Computed values

Crystal, Space group, System, lab value, Method, Remark, Result
AlInSb₂, No. 160, at p = 2 GPa, -, MACE-MPA-0 (machine-learned potential), -, volume 31.6 Å³/atom
SnSi₅C₆, No. 156, uniaxially strained by -3% along [0001], -, GGA-PBEsol, -, lattice constant a 3.171 Å; lattice constant c 15.11 Å; density 4.181 g/cm³; mean distance to the nearest neighbour 1.867 Å; shortest distance from Si to its first shell of neighbours 1.811 Å; longest distance from Si to its first shell of neighbours 1.921 Å
Sn₃CuHf₅, No. 193, at p = 4 GPa, -, GGA-PBEsol, -, volume 19.3 Å³/atom
CuCo, No. 194, -, -, r²SCAN, -, density of states within about 0.2 eV of the Fermi level 0.532 states/eV per atom; mean Fermi velocity 5.256 10⁵ m/s; spin polarisation near the Fermi level -46.45 %; largest spin moment on one atom 1.860 μB
Cd₃Mg₃S₅Se, No. 156, -, -, GGA-PBE, without LO-TO splitting, highest zone-center phonon frequency 367 cm-1
silver pyrovanadate (Ag₄V₂O₇), No. 164, -, -, GGA-PBE, -, formation energy -1.15 eV/atom
molybdenum(IV) sulfide (MoS₂), -, "2D sheet, in-plane strain: -1.2%, biaxial", -, LDA, -, "hole mass (harmonic mean over directions) 0.584 m_e; energy relative to the unstrained cell 4.751 meV/atom; mean in-plane stress, positive in tension -2.304 N/m"
GeSb2SeTe3, R3m, -1.5% uniaxial strain along [11-20], -, optB88-vdW, -, computed smallest direct gap 0.181 eV
Ni₃Eu₂Ge₂, No. 51, -, -, PBE+U, -, net magnetic moment 2.06 μB/atom
Bi₂TiS₆, No. 43, (001) plane strained biaxially by -0.75%, -, LDA, -, volume 27.7 Å³/atom
SnVO₄, No. 65, "[100], [001] shear strain component = +3.6%", -, GGA-PBEsol, -, mean distance to the nearest neighbour 1.939 Å; shortest distance from Sn to its first shell of neighbours 2.037 Å; longest distance from Sn to its first shell of neighbours 2.085 Å
BaSrTi2O6, Cm, "+2% biaxial strain in the (001) plane, other dimensions held", "BaSrTi2O6 (alloy, Pm-3m): smallest direct gap = 3.96 eV (film, optical transmittance)", HSE06, -, computed smallest direct gap 4.043 eV
Hf₂Ba₂P₃Cl₃, No. 187, -, -, GGA-PBEsol, -, density of states within about 0.2 eV of the Fermi level 0.277 states/eV per atom
TaBiPb₂O₆, No. 25, -, -, LDA, doubtful: it includes the strain energy of another functional's geometry, formation energy -1.92 eV/atom
Ga3AlO6, Cm, "-1.5% biaxial strain in the (010) plane, other dimensions held", -, GGA-PBEsol, doubtful, hole mass (harmonic mean over directions) 0.885 m_e
Ni2HfTiO6, R3, -0.8% biaxial strain in the (0001) plane, -, LDA+U, -, largest spin moment on one atom 1.694 μB